Calculations on SnZnLi$_2$S$_4$ (space group I$\bar{4}$2m, No. 121) with SCAN (remark: doubtful) yield a hole conductivity effective mass (directional harmonic mean) of 0.652 m0.
Calculations on marcasite FeS2 (space group Pnnm) with r2SCAN meta-GGA yield a hole conductivity effective mass (directional harmonic mean) of 0.826 m0.
With PBE+D3(BJ), we obtain for t-barium tetrafluorostannate ((001) in-plane biaxial strain of -2.4%, no out-of-plane cell relaxation) a hole conductivity effective mass (directional harmonic mean) of 2.133 m0 and an average in-plane stress (tensile positive) of -2.556 GPa.
With PBEsol+D3(BJ), we obtain for H2SeO3 (space group P1) (at 4 GPa) a hole conductivity effective mass (directional harmonic mean) of 1.843 m0.
Calculations on β-silicon nitride (space group P6$_3$/m, No. 176) with rSCAN yield a hole conductivity effective mass (directional harmonic mean) of 1.018 m0.
With DFT (PBE), we obtain for Al$_3$P$_2$As (space group P3m1, No. 156) a hole conductivity effective mass (directional harmonic mean) of 0.308 m0.
Calculations on Y3Si6N11 (space group P4bm) (-2% uniaxial strain along [001]) with DFT (PBE) yield a hole conductivity effective mass (directional harmonic mean) of 1.667 m0, an energy difference ΔE with respect to the unstrained lattice of 4.505 meV atom⁻¹ and a uniaxial normal stress (compression negative) of -5.795 GPa.
With DFT-LDA, we obtain for Zn3InGaO6 (space group R3m) a hole conductivity effective mass (directional harmonic mean) of 0.836 m0.
With DFT (PBE), we obtain for ZnCd$_2$S$_3$ (space group C2, No. 5) a hole conductivity effective mass (directional harmonic mean) of 0.335 m0.
Calculations on Li$_2$BrI (space group R3m, No. 160) with DFT (PBEsol) (remark: doubtful) yield a hole conductivity effective mass (directional harmonic mean) of 0.824 m0.
Calculations on Al$_5$GaP$_6$ (space group Cm, No. 8) with DFT (PBEsol) yield a hole conductivity effective mass (directional harmonic mean) of 0.316 m0.
With r2SCAN meta-GGA, we obtain for copper niobium sulfide (space group P$\bar{4}$3m, No. 215) (using the Cu$_3$VS$_4$ cell parameters) a hole conductivity effective mass (directional harmonic mean) of 0.731 m0.
Calculations on ZrSc$_2$PbO$_6$ (space group R32, No. 155) (external pressure of 16 GPa) with DFT (PBEsol) yield a hole conductivity effective mass (directional harmonic mean) of 1.728 m0.
With DFT (PBE), we obtain for TiCdNSb (space group P3m1, No. 156) a hole conductivity effective mass (directional harmonic mean) of 0.963 m0.
With GFN1-xTB (tight binding), we obtain for WMo3S8 (space group Imm2) (-1% biaxial strain in the (010) plane) a hole conductivity effective mass (directional harmonic mean) of 1.231 m0.
Calculations on bismuth(III) sulfide (space group Pnma, No. 62) (uniaxial strain ∥ [010]: -1%) with DFT-LDA yield a hole conductivity effective mass (directional harmonic mean) of 1.464 m0.
Calculations on As$_2$TaNbO$_8$ (space group Pm, No. 6) with optB88-vdW yield a hole conductivity effective mass (directional harmonic mean) of 2.121 m0.
With DFT-LDA, we obtain for CdMnSe2 (space group Cm) (+2.25% uniaxial strain along [001], other dimensions held) (remark: doubtful) a hole conductivity effective mass (directional harmonic mean) of 0.359 m0.
As measured, unstrained CrBr3 (rhombohedral layered, R-3) has an ordered moment of 2.74 μB (for Cr, 6 K, neutron powder diffraction). With vdW-DF-C09, we obtain for rhombohedral chromium(III) bromide ((0001) in-plane biaxial strain of -1.5%, no out-of-plane cell relaxation) a hole conductivity effective mass (directional harmonic mean) of 2.723 m0 and a maximum site-projected spin moment of 3.050 μ_B.
Calculations on GaInSSe (space group Cm, No. 8) with DFT-LDA yield a hole conductivity effective mass (directional harmonic mean) of 0.286 m0.
Calculations on Nb$_2$ScLaO$_8$ (space group I$\bar{4}$, No. 82) with DFT (PBEsol) yield a hole conductivity effective mass (directional harmonic mean) of 1.695 m0.
Calculations on TiHfSr$_2$O$_6$ (space group I4/m, No. 87) with DFT (PBE) (remark: doubtful) yield a hole conductivity effective mass (directional harmonic mean) of 1.800 m0.
With DFT-LDA, we obtain for HfZrPb$_2$O$_6$ (space group P4mm, No. 99) a hole conductivity effective mass (directional harmonic mean) of 0.600 m0.
Calculations on Al$_6$GaSb$_7$ (space group I$\bar{4}$m2, No. 119) (biaxial ε$_∥$ = -0.5%, (001) plane) with DFT (PBE) yield a hole conductivity effective mass (directional harmonic mean) of 0.162 m0.
Calculations on ScTaO4 (space group P-4m2) (at 7.5 GPa) with DFT (PBE) yield a hole conductivity effective mass (directional harmonic mean) of 1.112 m0.
With r2SCAN meta-GGA, we obtain for Li6SbBi (space group R-3m) (-0.5% biaxial strain in the (0001) plane) a hole conductivity effective mass (directional harmonic mean) of 0.252 m0, an energy difference ΔE with respect to the unstrained lattice of 0.413 meV atom⁻¹ and an average in-plane stress (tensile positive) of -0.455 GPa.
Calculations on GaScMgO$_4$ (space group R3m, No. 160) (biaxial ε$_∥$ = +1.6%, (0001) plane) with DFT (PBEsol) yield a hole conductivity effective mass (directional harmonic mean) of 1.401 m0, an energy difference ΔE with respect to the unstrained lattice of 4.831 meV atom⁻¹ and an average in-plane stress (tensile positive) of 4.288 GPa.
With r2SCAN meta-GGA, we obtain for Zn$_2$Mg$_3$O$_5$ (space group R$\bar{3}$m, No. 166) (biaxial ε$_∥$ = -1.5%, (0001) plane) a hole conductivity effective mass (directional harmonic mean) of 1.208 m0.
With DFT (PBEsol), we obtain for Sc3Ga2N5 (space group C2/m) (-2.25% biaxial strain in the (001) plane) a hole conductivity effective mass (directional harmonic mean) of 0.474 m0, an energy difference ΔE with respect to the unstrained lattice of 15.58 meV atom⁻¹ and an average in-plane stress (tensile positive) of -10.69 GPa.
Calculations on AlBN$_2$ (space group P3m1, No. 156) ((0001) in-plane biaxial strain of +2%, no out-of-plane cell relaxation) with DFT-LDA yield a hole conductivity effective mass (directional harmonic mean) of 0.814 m0.
Calculations on HfGeSi2O8 (space group Cmm2) with AM05 yield a hole conductivity effective mass (directional harmonic mean) of 1.741 m0.
With DFT (PBEsol), we obtain for a sheet of Mo$_2$SSe$_3$ a hole conductivity effective mass (directional harmonic mean) of 0.646 m0.